DFT results

Q: What does SevenNet-l3i5 (machine-learned potential) give for GaInSc4S2 (space group P-6m2) (1 + 1 superlattice)?
A: The Debye temperature from elastic constants is 347.6 K.

Q: What does DFT-PBEsol give for TaHfTi2C2N2 (space group C2/m) (2 + 2 superlattice)?
A: The density of electronic states g(E) within roughly 0.4 eV on either side of the Fermi level is 0.333 states/eV per atom.

Measurements on SnSb (alloy, R-3m) find a band gap of 0 eV (metallic, no gap).
Task: estimate the DFT (r2SCAN) result for SnSb (space group Pmna) (2 + 2 superlattice).
Answer: theoretical band gap Eg 0.0 eV

Task: estimate the LDA (VWN) result for PdLuLiSi (space group F-43m).
Answer: harmonic average of the effective mass of holes over crystal directions 0.252 m_0

Q: What does DFT (r2SCAN) give for Na2GeO3 (space group Cmc21)?
A: The enthalpy of formation is -2.0 eV atom⁻¹.

Q: What does PET-OMat-S (machine-learned potential) give for SnIn2LiSr (space group I4mm)?
A: The enthalpy of formation is -0.4 eV atom⁻¹.

When TiZnO3 (R-3) is measured, the formation enthalpy is -309.1 kcal/mol, or -2.681 eV/atom (298 K).
Q: What does hybrid DFT (HSE06) give for LiNbO3-type TiZnO3?
A: The enthalpy of formation is -2.5 eV atom⁻¹.

Q: What does MACE-MPA-0 (machine-learned potential) give for PtNiYB2C (space group Cmme) (1 + 1 superlattice)?
A: The enthalpy of formation is -0.6 eV atom⁻¹.

Task: estimate the DFT (r2SCAN) result for VCoS3 (space group P21/m).
Answer: density of electronic states g(E) within roughly 0.4 eV on either side of the Fermi level 0.467 states/eV per atom

Q: What does DFT-PBEsol give for GaPdNiSrSi (space group Pma2) (2 + 2 superlattice)?
A: The enthalpy of formation is -0.6 eV atom⁻¹.

Task: estimate the DFT (r2SCAN) result for Pd6CoZn (space group P-3m1) (2 + 2 superlattice) (remark: doubtful: it includes the strain energy of another functional's geometry).
Answer: enthalpy of formation -0.1 eV atom⁻¹

Task: estimate the vdW-DF result for orthorhombic NiGe (space group Pnma).
Answer: density of electronic states g(E) within roughly 0.4 eV on either side of the Fermi level 0.331 states/eV per atom

Task: estimate the hybrid DFT (HSE06) result for TaLuN2 (space group P63/mmc) (remark: doubtful).
Answer: theoretical band gap Eg 0.2 eV

Q: What does DFT-PBEsol give for InAuCuZr3 (space group Pmma) (2 + 2 superlattice)?
A: The average volume per atom is 19 Å^3/atom.

Q: What does SevenNet-l3i5 (machine-learned potential) give for Sc2Hf4AsP (space group Amm2) (1 + 1 superlattice)?
A: The Debye temperature from elastic constants is 249.2 K.

Q: What does revTPSS give for Al2Ru (space group Pnma)?
A: The density of electronic states g(E) within roughly 0.4 eV on either side of the Fermi level is 0.382 states/eV per atom.

Q: What does DFT-PBEsol give for NaCuZrS3 (space group Cmcm) (remark: doubtful)?
A: The effective mass of electrons is 0.54 m_0.

Experimentally, ZrSeS (P-3m1) has a band gap of 1.46 eV (single crystal, n-type, approximate).
Q: What does TPSSh give for ZrSeS (space group P2/m)?
A: The theoretical band gap Eg is 1.0 eV.

Q: What does rMS-RPBEl give for Sn2Pd5Ag5 (space group Pmmm) (1 + 1 superlattice)?
A: The density of electronic states g(E) within roughly 0.4 eV on either side of the Fermi level is 0.326 states/eV per atom.

Task: estimate the rev-vdW-DF2 result for Zr2TeSeS2 (space group Pm) (1 + 1 superlattice).
Answer: average volume per atom 25 Å^3/atom

Task: estimate the hybrid DFT (HSE06) result for Y3Sc3Zn2N2 (space group R-3m) (1 + 1 superlattice).
Answer: density of electronic states g(E) within roughly 0.4 eV on either side of the Fermi level 0.556 states/eV per atom

Q: What does PET-OMat-S (machine-learned potential) give for PtPdGe (space group P4/nmm)?
A: The enthalpy of formation is -0.4 eV atom⁻¹.

Task: estimate the DFT (r2SCAN) result for Co4TiZr (space group F-43m).
Answer: Hill-averaged Poisson ratio 0.295, speed of sound (longitudinal, polycrystalline) 6.526 km s⁻¹, polycrystalline shear wave velocity 3.517 km s⁻¹ and Debye temperature from elastic constants 502.1 K

Task: estimate the DFT-PBEsol result for PdTiSi (space group Pnma).
Answer: average volume per atom 14 Å^3/atom